Task: estimate the r²SCAN+rVV10 result for a C atom (in C4H10AlO; bonded to H, O and 2 C) of the adsorbed product of the step O-H* + AlMe2(OiPr) → O-AlMe(OiPr)* + CH4 on Ge(100)-(2×1) slab with one OH at the same end of every dimer in a row and one H at the opposite end (coverage 0.78 per nm²) (remark: the product may have lower forms).
Answer: bond length d(C-H) 1.10 Å, bond length d(C-O) 1.41 Å, C-C bond distance 1.52 Å and vertical offset Δz from the highest non-H atom of the pre-adsorption surface 1.8 Å

Task: estimate the r²SCAN+rVV10 result for HfO2 in the antipolar Pbca structure, dual-substituted on the cation sublattice with 6.25% Sr and 6.25% Mo (stress-free, one quasi-random Hf28Sr2Mo2O64 cell) (remark: not checked against measurements).
Answer: ΔE relative to the polar Pca2_1 phase -14.8 meV per formula unit

Q: What does HSE06 give for a defect pair of an oxygen substitutional on phosphorus and an interstitial hydrogen atom in indium phosphide (charge +1, spin 1/2, about C3v symmetry, nucleus: O with 1 H at 0.99 Å and 3 In at 2.39 to 2.41 Å, part of the defect, 0.99 Å from the atom with the most spin) (remark: this charge is never the stable one)?
A: The PAW-sphere p spin population of the atom is 0.037 electrons.

Q: What does HISS give for N on O's site in amorphous Ga-Zn oxide (Ga:Zn = 1:2) (remark: a learned potential made the glass; not checked against measurements, and a related check on crystals missed)?
A: The σ(ΔE_rxn) over sites for filling V_O from ½N2 (q = 0 → -1, EF = EC) is 0.48 eV and the σ(ΔE_rxn) over sites for filling V_O from ½N2 (q = +2 → -1, EF = EC) is 0.69 eV.

Task: estimate the HSE06 at r²SCAN's lattice result for P on N's site next to interstitial Ga in wurtzite GaN (P63mc) (charge +1, C1 symmetry, local vibrational mode: the 3rd highest of 4 found about its light atoms, in a phonon gap) (remark: its lab check passed, but had no case like this).
Answer: ω_harm 405 cm^-1

Task: estimate the G₀W₀@r²SCAN + r²SCAN relaxation energies result for a rhodium substitutional on strontium in cubic STO (remark: less sure for a partly filled d or f shell; a charge may not be stable; the host's gap is unsure; not converged with the cell's size; not checked against measurements).
Answer: (0/+) CTL above the VBM 2.42 eV and (-/0) CTL above the VBM 2.54 eV

Q: What does transition-state theory on HSE06-D3(BJ)//r²SCAN+rVV10 give for the etch step (*N)SiF3 + H2S(g) → *NH + SiF3(SH)(g) (H2S breaking the last Si-N back bond; once the site has reacted with 2 HF; the site also has a dative bond) on β-Si3N4(0001) with 6.0 NH2 and 6.0 NH per nm² (1.50 nm² cell) (remark: r2SCAN+rVV10 missed its lab check on barriers; other bonds change too; the reference surface relaxed to a lower form)?
A: The log10 of the elementary-step rate per free surface site in s⁻¹ from the gas at p = 1 Torr and T = 25 °C is -12.0, the log10 of the elementary-step rate per free surface site in s⁻¹ from the gas at p = 1 Torr and T = 250 °C is -6.0, the log10 of the elementary-step rate per free surface site in s⁻¹ from the gas at p = 1 Torr and T = 600 °C is -2.6, the log₁₀ of the surface reaction rate constant k (s⁻¹) from the adsorbed state at 25 °C is -8.0, the log₁₀ of the surface reaction rate constant k (s⁻¹) from the adsorbed state at 250 °C is 0.4 and the log₁₀ of the surface reaction rate constant k (s⁻¹) from the adsorbed state at 600 °C is 5.0.

Q: What does RPBE//rev-vdW-DF2 give for Ta(CH3O)(NH2) on N-terminated ε-TaN(10-11) (remark: the same calculation in rev-vdW-DF2 missed its lab check)?
A: The ΔE_form, energy zero set by solid Ta and CH4, H2O, NH3 and H2 gases is -0.89 eV.

Q: What does rev-vdW-DF2 give for an ordered monolayer of the phosphonic acid C10H6F17O3P (R-PO(OH)2 → RPO3* + H2, R = 1H,1H,2H,2H-perfluorodecyl) on pristine Au(111) (2.29 molecules per nm², 1 per cell) (remark: this kind of calculation missed its lab check; such tilts were far too large; without the herringbone reconstruction)?
A: The chain tilt angle from the surface normal is 55 °.

Task: estimate the rev-vdW-DF2 result for AlH2(N(CH3)2) adsorbed on Al/Cu-terminated η2-CuAl(001) (axes b < c < a).
Answer: longest aluminum-hydrogen bond length in the adsorbate 1.76 Å

Q: What does ωB97M-V/C-PCM//B3LYP-D4 give for the aqueous cleavage of the Si-H bond of Si-H on the dimer of a nine-atom cage cut from Si(100) and capped with H (a cluster model of silicon) by OH⁻ with N(CH3)4⁺ (3 further explicit waters, etchant at 1 mol/L, its parts already together, an alternative to the lowest path found, associative path) (remark: this method missed its lab check)?
A: The ΔG‡(25 °C, largest rise from reactants or any earlier minimum) is 64.5 kJ/mol.

Task: estimate the r²SCAN+rVV10//rev-vdW-DF2 result for CH2CHCH2-precovered Ru(0001) (2.9 CH2CHCH2 per nm²) with adsorbed OOH (1.02 nm² cell) (remark: the same calculation in rev-vdW-DF2 missed its lab check on clean surfaces; an adsorbed state may be short-lived; a bond is so stretched that an adsorbate may be little more than its pieces; includes a transfer of charge that depends on the cell, and is probably overstated).
Answer: change in adsorption energy relative to the clean surface (positive = weaker binding) 0.19 eV

Q: What does ωB97M-V//ωB97X-D3(BJ) give for the gas-phase dissociation V(NtBu)H3 → V(NtBu)H2 + H (remark: not checked against measurements)?
A: The ΔE_diss(0 K) is 2.21 eV.

Task: estimate the PBE0-D3(BJ)/SMD//B3LYP-D4 result for the splitting of Si(OSiH3)(OH)2-OH (model cluster for SiO2) at its Si–O bond by the HF2⁻ anion together with the NH4⁺ cation in aqueous medium (3 further explicit waters, etchant at 1 mol/L, its parts already together, associative path) (remark: this method missed its lab check).
Answer: ΔG(separated reactants → product complex) at 25 °C 3.8 kJ/mol

Q: What does HSE06 give for N on O's site in HfO2 (Pca21) (on the O site with 4 Hf neighbours at a mean 2.18 Å, net spin 0 μB at charge +5 and 1 μB at charge +4, in a metastable form at charge +4) (remark: it has rearranged away from the named sites; one charge is never the lowest (negative U); an unsure charge correction; a lower structure may be missing; such values missed their lab check)?
A: The emission bandwidth at 0 K for hole capture by a center of charge +4 is 0.47 eV.

Task: estimate the LDA result for polar orthorhombic (Pca21) HfO2 with Y on 3.12% of the cation sites and F on 1.56% of the anion sites (stress-free, one quasi-random Hf31YO63F cell) (remark: not checked against measurements).
Answer: mean optical dielectric constant 5.10

Task: estimate the r²SCAN+rVV10 result for hydroxylated α-Al2O3(1-102), with 4.1 terminal OH and 4.1 bridging OH per nm², after adsorbing 4.9 HF per nm² (1.22 nm² cell) (remark: from a provisional projection; the starting surface has a lower form).
Answer: average ICOHP of the H-O bonds for added H coordinated to 1 O -9.00 eV and avg. H-O bond order from ICOBI, added H on 1 O 0.72

Q: What does HSE06 give for near-interfacial O_i defect in an a-Al2O3/a-InGaZn4O7 stack (4.4 Å into the amorphous Al2O3 from interface 1, bonded to 3 Al at charge +2, bonded to 4 Al at charge -2) (remark: one site in one model; the defect moves or rebonds away from this site; this method missed its lab check; includes rebonding)?
A: The mass-weighted structural difference between the equilibrium geometries in charge states 0 and -2 is 22.4 amu^½ Å.

Task: estimate the HSE06 result for a rhodium substitutional on zinc in zinc selenide.
Answer: emission bandwidth at room temperature for hole capture by a center of charge -1 0.34 eV

Task: estimate the r²SCAN+rVV10 result for the reaction N2H4 → NHNH2* + H* (dissociative adsorption) on clean AlN(10-10) (0.93 nm² cell).
Answer: zero-point energy correction to the activation energy from the adsorbed state -0.11 eV, ΔZPE of the transition state relative to the separated reactants -0.04 eV, ΔZPE_ads before reaction 0.07 eV and zero-point energy correction to the reaction energy from the separated reactants to the product 0.05 eV

Q: What does rev-vdW-DF2 give for WOF4(ads) on Si-terminated t-WSi2(112) (W precoverage = 18.5 nm⁻²) (1.24 nm² cell) (remark: an adsorbed state may be short-lived; it may split as it lands; the layer is metastable)?
A: The net adsorbate charge (Bader partitioning of the electron density) is -1.75 e, the change in surface work function after adsorption is 0.70 eV and the highest harmonic wavenumber of the adsorbate is 674 cm^-1.

Q: What does ωB97M-V//ωB97X-D3(BJ) give for gaseous Mo(vtms)(CO)4 (name: tetracarbonyl(vinyltrimethylsilane)molybdenum)?
A: The contribution of carbon 2p atomic orbitals to the molecular orbital holding the excess electron in the relaxed anion is 51 %, the contribution of molybdenum 4d atomic orbitals to the molecular orbital holding the excess electron in the relaxed anion is 22 %, the contribution of oxygen 2p atomic orbitals to the molecular orbital holding the excess electron in the relaxed anion is 13 %, the fraction of the excess-electron orbital not spanned by the occupied free-atom shells at the anion equilibrium geometry is 6 % and the root-mean-square radius of the excess electron's orbital at the optimized anion geometry is 2.3 Å.

Task: estimate the PBEsol result for the band of the less bonded S-H stretch of hydrogen-bonded SH2 bonded to Zn (2 modes per cell) at the reacting site before the step S-H* + MoO2Cl2 → S-MoO2Cl* + HCl on zinc-blende ZnS(110), with one H2S for each top Zn, a third of them split into SH and H (1.2 nm² cell).
Answer: mean harmonic wavenumber weighted by IR intensity 2221 cm^-1

Q: What does r2SCAN give for an O atom (bonded to 3 In and 1 Zn; 3.20 Å from the defect) at an O vacancy holding two H (charge 0; as two H on metals; the missing O was bonded to 4 In; nearest metals In at 1.7 Å, In at 2.4 Å, In at 2.4 Å, In at 2.8 Å and Zn at 3.7 Å) in amorphous In-Zn oxide (In:Zn = 2:1) (remark: such values missed their lab check; a learned potential made the glass; includes a lasting rearrangement of the glass)?
A: The C_Q (e²qQ/h) of ¹⁷O is 1.65 MHz and the EFG asymmetry parameter η is 0.52.

Q: What does RPBE//r²SCAN+rVV10 give for the reaction O-H* + Si(OEt)4 + MeNH2 → O-Si(OEt)3* + EtOH + MeNH2 (first ligand exchange) on α-cristobalite SiO2(101) surface with 4.9 single silanol groups/nm² (1.63 nm² cell) (remark: not checked against measurements)?
A: The co-adsorption energy of both molecules before reaction, negative if bound is -0.27 eV, the reaction energy with reactants and products at infinite separation is -0.13 eV, the ΔE_rxn (separated reactants → separated products, best site found) is -0.15 eV, the energy of reaction with all products still adsorbed, relative to the isolated reactants is -0.44 eV and the E_des, both gas-phase products is 0.31 eV.

Q: What does DD-PBE0 on HSE06 geometries give for a defect pair of a carbon substitutional on nitrogen and a carbon substitutional on nitrogen in h-boron nitride (#194) (at the measured lattice, charge -1, spin 1/2, about C2v symmetry, nucleus: N with 3 B at 1.41 to 1.45 Å, 2.58 Å from the atom with the most spin)?
A: The ¹⁴N isotropic hyperfine coupling constant is -1.15 MHz, the nitrogen-14 anisotropic hyperfine parameter (A∥ − a)/2 is -0.30 MHz, the CQ(¹⁴N) is 0.28 MHz and the net unpaired spin inside the atomic Voronoi polyhedron is -0.004 electrons.

Q: What does r²SCAN-D4//ωB97X-D3(BJ) give for the gas-phase protolysis WH2Cp2 + CH3CH2OH → WH(CH3CH2O)Cp2 + H2 (remark: the same calculation in ωB97M-V missed its lab check on transition metals' reaction enthalpies)?
A: The enthalpy change from reactants to products at 298 K is -0.3 kJ/mol.

Q: What does r²SCAN+rVV10 give for the 6-cation-layer CeO2(100) slab (fluorite, Fm-3m) in vacuum (with 1 × (O replaced by 2 Cl) on each face per 29 Å² cell) (remark: not checked against measurements)?
A: The expansion (+) or contraction (−) of the 1–2 cation layer spacing relative to bulk (numbering starts at the outermost layer, both faces averaged) is -1.0 %, the expansion (+) or contraction (−) of the 2–3 cation layer spacing relative to bulk (numbering starts at the outermost layer, both faces averaged) is 0.2 % and the expansion (+) or contraction (−) of the 3–4 cation layer spacing relative to bulk (numbering starts at the outermost layer, both faces averaged) is 0.0 %.

Task: estimate the PBEsol ΔSCF on r²SCAN+rVV10 geometries result for a C atom (bonded to 2 H, C and Zn, and to W of the surface) of intact adsorbed ZnEt2 on pristine W(110) (coverage 0.88 per nm²) (remark: its lab check passed, but had no case like this; at best metastable, as a reacted form is lower).
Answer: binding energy of the C 1s photoemission line (zero at the Fermi level, calibrated using one measured line) 283.88 eV

Task: estimate the HISS result for an O vacancy with added N near the interface of orthorhombic Hf0.5Zr0.5O2(100) on amorphous Al2O3 (0.7 Å into the amorphous Al2O3 from interface 1) (remark: one site in one model; the passivant doesn't stay bonded at the defect; the defect moves or rebonds away from this site; includes a wider rearrangement of the stack; the same calculation in HSE06 missed its lab check).
Answer: (+4/+2) charge transition level above the VBM of orthorhombic Hf0.5Zr0.5O2 2.07 eV

Task: estimate the PBEsol result for nickel germanide (#62) (MnP-type structure, axes b < a < c).
Answer: cell parameter a 5.313 Å, b lattice parameter 3.452 Å and cell length c 5.728 Å
Experimentally, NiGe (Pnma) has a = 5.4, b = 3.45, c = 5.85 Å (powder, X-ray diffraction, on the paper's own axes).

Task: estimate the r²SCAN+rVV10 result for an m-ZrO2 (001) slab in vacuum (P21/c, 6 cation layers) (2×1 cell, bare, doped with 1 Ta for Zr and 1 N for O per 54 Å² cell, dopants in the middle layers) (remark: not checked against measurements).
Answer: average ECN of Ta 5.8, average bond length around tantalum 2.038 Å, average q_Bader(Ta) 2.86 e, average number of cation neighbors of N 4, average bond length around nitrogen 2.180 Å and average q_Bader(N) -1.61 e